{"formula": "SrCa2I6", "sg": "P-6", "xc": "r²SCAN", "average high-frequency dielectric constant": 4.480, "long-wavelength refractive index n∞ averaged over polarisation directions": 2.117, "optical anisotropy Δn (ne − no)": -0.024}
{"formula": "Ca3PBr3", "sg": "Pm-3m", "case": "-1.5% uniaxial strain along [001], other dimensions held", "xc": "LDA", "remark": "doubtful", "average high-frequency dielectric constant": 5.586, "long-wavelength refractive index n∞ averaged over polarisation directions": 2.363}
{"formula": "rhombohedral CdS (cadmium sulfide)", "sg": "R3m, rhombohedral", "experimental value": "CdS (P63mc): electronic permittivity 5.27 (298 K), refractive index 2.6 (at 530 nm)", "xc": "GGA-PBEsol", "remark": "doubtful", "average high-frequency dielectric constant": 6.343, "long-wavelength refractive index n∞ averaged over polarisation directions": 2.518}
{"formula": "triclinic ordered ZrTa₁.₅Nb₁.₅O₆", "sg": "P1, triclinic", "xc": "r²SCAN", "average high-frequency dielectric constant": 6.292, "long-wavelength refractive index n∞ averaged over polarisation directions": 2.508}
{"formula": "trigonal ordered YIn₁.₅Ga₁.₅N₄", "sg": "P3m1, trigonal", "xc": "GGA-PBEsol", "remark": "doubtful", "average high-frequency dielectric constant": 7.766, "long-wavelength refractive index n∞ averaged over polarisation directions": 2.787}
{"formula": "orthorhombic La₂CuBiS₅", "sg": "Ima2, orthorhombic", "xc": "GGA-PBEsol", "average high-frequency dielectric constant": 12.62, "long-wavelength refractive index n∞ averaged over polarisation directions": 3.552}
{"formula": "CsAuHgTe2", "sg": "Cmme", "xc": "r2SCAN+D3(BJ)-ATM", "average high-frequency dielectric constant": 6.883, "long-wavelength refractive index n∞ averaged over polarisation directions": 2.624}
{"formula": "Sr4Ti3O10", "sg": "I4/mmm", "experimental value": "electronic permittivity 4.7 (powder, infrared reflectivity fit)", "xc": "GGA-PBEsol", "average high-frequency dielectric constant": 5.658, "long-wavelength refractive index n∞ averaged over polarisation directions": 2.379, "optical anisotropy Δn (ne − no)": -0.049}
{"formula": "triclinic BaBTe₃", "sg": "P1, triclinic", "xc": "r²SCAN", "remark": "doubtful", "average high-frequency dielectric constant": 6.444, "long-wavelength refractive index n∞ averaged over polarisation directions": 2.538}
{"formula": "Cs2K2AgAuSb2", "sg": "P-1", "xc": "r²SCAN", "remark": "doubtful", "average high-frequency dielectric constant": 6.451, "long-wavelength refractive index n∞ averaged over polarisation directions": 2.540}
{"formula": "rhombohedral K₃RbCdAs₂", "sg": "R3m, rhombohedral", "xc": "r²SCAN", "remark": "doubtful", "average high-frequency dielectric constant": 4.772, "long-wavelength refractive index n∞ averaged over polarisation directions": 2.184}
{"formula": "orthorhombic potassium niobate", "case": "(010) plane strained biaxially by +1.6%, remaining dimensions unchanged", "experimental value": "unstrained KNbO3 (Amm2): electronic permittivity 4.69, refractive index 2.23", "xc": "LDA", "average high-frequency dielectric constant": 5.258, "long-wavelength refractive index n∞ averaged over polarisation directions": 2.293}